tetragonal PtTi [P4/nmm, #129] was studied in PBEsol, where its E_form equals -0.78 eV per atom. Ni3Pt5Si4 [I-42m] (I-42m order with 42% unlike pairs) was studied in r2SCAN, where its volume per atom equals 14.2 Å3/atom. tetragonal Re₄Cr₃ [I4/mmm, #139] was studied in PBEsol, where its E_form equals 0.09 eV per atom. hexagonal GaAu₂Mg [P6₃/mmc, #194] (+0.5% biaxial strain parallel to (112̄0)) was studied in WC, where its volume per atom equals 18.2 Å3/atom. As measured, unstrained GaAu2Mg (P63/mmc) has a volume of 17.91 Å³/atom (297 K, diffraction). Within r2SCAN, trigonal BiPbAu [P3m1, #156] (+1% biaxial strain parallel to (0001)) is found to have a computed electronic band gap of 0.00 eV. tetragonal CoZnS₂ [P4̄m2, #115] was studied in TASK, where its maximum spin magnetic moment on a single atom equals 2.372 μ_B. Within r2SCAN+rVV10, Al2Se5 [C2/m] is found to have a directionally averaged hole effective mass (harmonic mean) of 0.807 m0. orthorhombic In₂Ni₅ [Cccm, #66] (-1.5% biaxial strain parallel to (001)) was studied in r2SCAN+rVV10, where its volume per atom equals 12.9 Å3/atom. Within MACE-MPA-0 (machine-learned potential), trigonal Sn₃ZrSe₆Te₂ [P3m1, #156] (remark: doubtful: it includes the strain energy of another functional's geometry) is found to have an E_form of -0.53 eV per atom. Al5N3PSb [R3m] (on the lattice of Al5N3PAs) was studied in HSE06, where its computed electronic band gap equals 0.00 eV. DyCuNiGe2 [I-4m2] (-4.5% uniaxial strain along [100]) was studied in PBEsol+U+SOC, where its average DOS within approximately ±0.2 eV of the Fermi level equals 0.421 states/eV per atom, its maximum spin magnetic moment on a single atom equals 4.877 μ_B and its largest orbital moment magnitude on any atom equals 1.258 μ_B. Within MACE-MPA-0 (machine-learned potential), Zr12Cu3Ni [I4/mmm] is found to have an elastic constant C44 of 50.23 GPa, a VRH Poisson's ratio of 0.345, a polycrystalline longitudinal sound velocity of 4.652 km/s, a polycrystalline shear wave velocity of 2.264 km/s and a Θ_D (elastic) of 277.9 K. tetragonal Zr₅Te₄ [I4/m, #87] (+1.6% biaxial strain parallel to (001)) was studied in PBEsol, where its volume per atom equals 24.8 Å3/atom. In experiments on unstrained Zr5Te4 (I4/m), the volume is 24.74 Å³/atom (293 K, diffraction). Within SOGGA11, tetragonal Ir₂ZrSiGe [I4mm, #107] (-3% strain applied along the [001] axis) is found to have an average DOS within approximately ±0.4 eV of the Fermi level of 0.391 states/eV per atom, an energy difference ΔE with respect to the unstrained lattice of 12.58 meV per atom and a uniaxial stress (tension positive) of -8.109 GPa. Within PBEsol, rhombohedral Sr₂NCl [R3̄m, #166] (with the lattice vectors of Ca₂NCl) is found to have a directionally averaged hole effective mass (harmonic mean) of 1.712 m0. C11H7AuIN [P-1] was studied in HSE03, where its computed electronic band gap equals 3.23 eV. Within PBEsol, cubic Cu₃MoTe₄ [P4̄3m, #215] is found to have a volume per atom of 24.0 Å3/atom. WMoN2 [P-6m2] was studied in PET-OMat-S (machine-learned potential), where its E_form equals -0.31 eV per atom. Within PET-MAD-S 1.6+D3(BJ) (machine-learned potential), tetragonal Au₂SrF₁₂ [P4̄m2, #115] is found to have a volume per atom of 16.1 Å3/atom. Within EAM (force field), hexagonal AlCo₃Mo₂ [P6₃/mmc, #194] (remark: without LO-TO splitting) is found to have an ω_max(Γ) of 421 cm^-1. monoclinic C₁₀H₁₀O₂S₂ [C2/c, #15] (-0.75% biaxial strain parallel to (010)) was studied in DD-r2SCANH, where its computed E_g^dir equals 6.416 eV. tetragonal Ga₂Zr₃ [P4/mbm, #127] was studied in HSE06, where its volume per atom equals 19.9 Å3/atom. Experimentally, Ga2Zr3 (P4/mbm) has a volume of 19.94 Å³/atom (diffraction). Within evGW0@r2SCAN, trigonal Al₃Ga₃In₂P₈ [P3m1, #156] is found to have a computed electronic band gap of 2.02 eV. TiCoGe [P63mc] was studied in MACE-MPA-0 (machine-learned potential), where its volume per atom equals 14.1 Å3/atom. Ruddlesden-Popper Sr2TiO4 [I4/mmm] (+1% biaxial strain in the (001) plane) was studied in LDA, where its directionally averaged hole effective mass (harmonic mean) equals 1.492 m0. BeMg3S2Se2 [R3m] was studied in r2SCAN, where its bulk modulus equals 61 GPa. orthorhombic PtTiO₄ [Imm2, #44] was studied in SevenNet-l3i5 (machine-learned potential), where its bulk modulus equals 215 GPa. Within MACE-MPA-0 (machine-learned potential), orthorhombic CdRh₂Nd [Pmma, #51] is found to have a G_H of 29.07 GPa, a Young's modulus (Voigt–Reuss–Hill average) of 76.25 GPa, a VRH Poisson's ratio of 0.311, a polycrystalline longitudinal sound velocity of 3.433 km/s, a polycrystalline shear wave velocity of 1.797 km/s and a Θ_D (elastic) of 215.8 K. tetragonal BiMnRb [P4/nmm, #129] was studied in LDA, where its maximum spin magnetic moment on a single atom equals 3.739 μ_B. Experimentally, BiMnRb (P4/nmm) has an ordered moment of 4.24 μB (for Mn, at 4.2 K, by neutron diffraction, on a powder). α-TeVO₄ ((100) biaxial strain, ε_∥ = +1.5%, ε_⊥ = 0) was studied in PBEsol, where its maximum spin magnetic moment on a single atom equals 0.990 μ_B, its energy difference ΔE with respect to the unstrained lattice equals 3.370 meV per atom and its average in-plane stress (tensile positive) equals 3.261 GPa. trigonal NaCsTeSe [P3m1, #156] was studied in sX-LDA, where its computed electronic band gap equals 0.77 eV. orthorhombic Ni₃CoPd₂Ir₂Si₄ [Amm2, #38] was studied in PBEsol, where its E_form equals -0.62 eV per atom.